## Cr3Pd (#223)
hybrid DFT (HSE06) results
volume: 12 Å³ per atom

## InAl5P3Sb3 (#156), neutral antimony vacancy (site 1 of 3), periodic cell with 48 atoms
BEEF-vdW results
computed gap between filled and empty levels: 0.000 eV

## monoclinic indium orthovanadate (#12), tellurium atom occupying an indium lattice site (site 1 of 2), Te doping level: 25%
LDA+U results
net spin moment of the cell: 1 μB
largest spin moment on one atom: 0.306 μB

## Li2MgTiO4 (I-4m2), neutral O vacancy (6-fold site), 40-atom cell, from the pure elements
MACE-MPA-0 (machine-learned potential) results
formation energy: 5.4 eV

## CaC2-type yttrium dicarbide(001) surface, 12.3 Å thick film
MS0 results
computed band gap: 0.0 eV
measured: bulk YC2 (I4/mmm): band gap 0 eV (a metal, no gap)

## Fe2Ir4Pt3 (#12)
MACE-MPA-0 (machine-learned potential) results
remark: not the ground state
formation energy: 0.0 eV per atom

## MgScPt4Si2 (Amm2), neutral Si vacancy (9-fold site), 24-atom cell
optB88-vdW results
density of states within about 0.4 eV of the Fermi level: 0.353 states/eV per atom

## NbRu2Ni (#123), tantalum atom occupying a niobium lattice site, 1 out of 8
hybrid DFT (HSE06) results
density of states within about 0.4 eV of the Fermi level: 0.560 states/eV per atom